First-principles data

Q: What does HSE give for Cs2PbI4 (space group C2/m)?
A: The average Cs-site bond length (12 nearest neighbors) is 4.287 angstrom.

Task: estimate the HSE result for GaAl3As2PSb (space group Pm).
Answer: lattice constant a 7.048 angstrom, b-axis lattice constant 4.066 angstrom, unit-cell parameter c 7.055 angstrom, mass per unit volume 3.950 g/cc, mean NN distance 2.450 angstrom and cell angle beta (conventional cell) 109.5 °

Task: estimate the rVV10 result for Hf2ZrSe2Te4 (space group P3m1) (-1.6% uniaxial strain along [11-20]) (remark: without LO-TO splitting).
Answer: top zone-centre optical mode 226 cm⁻¹

Q: What does GGA-PBEsol give for dicobalt boride (space group #140) (under 8 GPa)?
A: The lowest zone-centre optic mode frequency (negative when imaginary) is 173.0 cm⁻¹.

Task: estimate the HSE06+D3(BJ) result for MoVS₃Te (space group #156) (remark: doubtful).
Answer: calculated bandgap energy 0.31 eV

Task: estimate the GGA-PBEsol result for intermetallic Sr₆Ag₃AlSn₂ (space group #5).
Answer: electronic DOS in a window of about ±0.4 eV centered on the Fermi energy 0.703 states/eV per atom, highest zone-center phonon frequency of the computed cell 221.8 cm⁻¹ and mixing enthalpy with respect to Amm2 Sr₂AgAl and Amm2 Sr₂AgSn -3.856 meV per atom

Task: estimate the GGA-PBEsol result for open-framework silicon (Si24) (space group #63) (+1.12% shear deformation between [010] and [001]) (remark: without LO-TO splitting).
Answer: top zone-centre optical mode 528 cm⁻¹
In experiments on unstrained Si (diamond cubic, Fd-3m), the highest zone-centre phonon is 520 cm⁻¹ (single crystal, micro-Raman).

Q: What does GGA-PBEsol give for intermetallic AgAuSn₈ (space group #21) (+1% (100) biaxial strain)?
A: The calculated bandgap energy is 0.00 eV.

Q: What does PBE0@PBE give for RbLiS (rubidium lithium sulfide) (space group #129)?
A: The calculated Eg^dir is 4.766 eV.

Task: estimate the r²SCAN result for CaHfSe₃ (calcium hafnium selenide) (space group #2).
Answer: formation energy from the elements -1.70 eV per atom

Task: estimate the HSE result for PtCuAl (space group Ama2).
Answer: calculated bandgap energy 0.00 eV

Q: What does r²SCAN give for Ru3As2 (space group P-3m1) (remark: without LO-TO splitting)?
A: The top zone-centre optical mode is 298 cm⁻¹.

Q: What does HSE give for intermetallic MoRh₂Zn (space group #123)?
A: The lowest zone-centre optic mode frequency (negative when imaginary) is 136.2 cm⁻¹.

Q: What does rev-vdW-DF2 give for Au3CuAg2 (space group C2/m) (-1.5% uniaxial strain along [010])?
A: The electronic DOS in a window of about ±0.2 eV centered on the Fermi energy is 0.255 states/eV per atom.

Q: What does HSEsol give for intermetallic Fe₂RuGa₃ (space group #123) (remark: doubtful: it relaxed to a cell whose proportions differ from the given one's by over 8%)?
A: The cell volume per atom is 13.1 A^3/atom.

Task: estimate the PET-OMAD-S+D3(BJ) (machine-learned potential) result for Al₆As₅Sb (space group #21).
Answer: formation energy from the elements -0.29 eV per atom